{"formula": "CaPtSb", "sg": "Pnma", "xc": "DFT-r2SCAN", "ΔE_f [eV/atom]": -1.09}
{"formula": "Nd₁₁Ni₄In₉", "sg": "Cmmm, no. 65", "xc": "DFT-r2SCAN", "ΔE_f [eV/atom]": -0.58}
{"formula": "Hg₃ZnTe₄", "sg": "I4̄2m, no. 121", "xc": "DFT-r2SCAN", "ΔE_f [eV/atom]": -0.29}
{"formula": "Na₃MoN₃", "sg": "Cc, no. 9", "xc": "DFT-r2SCAN", "ΔE_f [eV/atom]": -0.55}
{"formula": "CoNi", "sg": "Pmma", "xc": "DFT-r2SCAN", "ΔE_f [eV/atom]": -0.02}
{"formula": "ThAg₂", "sg": "P6/mmm, no. 191", "xc": "r2SCAN+rVV10", "ΔE_f [eV/atom]": -0.15}
{"formula": "K₂ZnSiO₄", "sg": "Pca2₁, no. 29", "xc": "DFT-HSE06", "ΔE_f [eV/atom]": -2.21}
{"formula": "cubic GaAs", "xc": "r2SCANh", "ΔE_f [eV/atom]": -0.48, "measured": "formation enthalpy = -74 kJ/mol (zincblende)"}
{"formula": "Ta2N", "sg": "P-31m", "xc": "DFT-r2SCAN", "ΔE_f [eV/atom]": -1.03, "measured": "formation enthalpy = -270.7 kJ/mol (298.15 K, combustion bomb calorimetry)"}
{"formula": "Cu₂GeTe₂Se", "sg": "Cmc2₁, no. 36", "xc": "r2SCAN+rVV10", "ΔE_f [eV/atom]": -0.12}
{"formula": "Cs₈NiAu₈I₁₅Br₈", "sg": "P1, no. 1", "xc": "r2SCAN+rVV10", "ΔE_f [eV/atom]": -0.86}
{"formula": "Cu₁₆Fe₈GeSi₇Se₃₂", "sg": "C2, no. 5", "xc": "DFT-r2SCAN", "ΔE_f [eV/atom]": -0.37}
{"formula": "BiInS₃", "sg": "P2₁/m, no. 11", "xc": "r2SCAN+rVV10", "ΔE_f [eV/atom]": -0.59}
{"formula": "tetragonal CsTcO₄", "xc": "DFT-r2SCAN", "ΔE_f [eV/atom]": -1.86}
{"formula": "Pd₆Ag₅Sb", "sg": "Immm, no. 71", "xc": "DFT-r2SCAN", "ΔE_f [eV/atom]": -0.20}
{"formula": "K₂PbO₂", "sg": "P1̄, no. 2", "xc": "r2SCAN+rVV10", "ΔE_f [eV/atom]": -1.44}
{"formula": "V₅Sb₄", "sg": "I4/m, no. 87", "case": "NSP calculation", "xc": "DFT-r2SCAN", "ΔE_f [eV/atom]": -0.17}
{"formula": "Rb2Zn3GeP4", "sg": "C222", "xc": "r2SCAN+rVV10", "ΔE_f [eV/atom]": -0.40}
{"formula": "Ti₂FeSi₂", "sg": "C2/m, no. 12", "xc": "DFT-r2SCAN", "ΔE_f [eV/atom]": -0.65}
{"formula": "O3-KCrO₂", "xc": "DFT-r2SCAN", "ΔE_f [eV/atom]": -2.15}
{"formula": "AgIr₂S₄", "sg": "Fd3̄m, no. 227", "xc": "DFT-r2SCAN", "ΔE_f [eV/atom]": -0.43}
{"formula": "MoBe₈Si₇As₁₂P₄", "sg": "P1, no. 1", "xc": "DFT-r2SCAN", "ΔE_f [eV/atom]": -0.27}
{"formula": "NaAg₅In", "sg": "I4̄m2, no. 119", "xc": "DFT-r2SCAN", "ΔE_f [eV/atom]": -0.06}
{"formula": "ScTiGe4", "sg": "Amm2", "xc": "DFT-r2SCAN", "ΔE_f [eV/atom]": -0.49}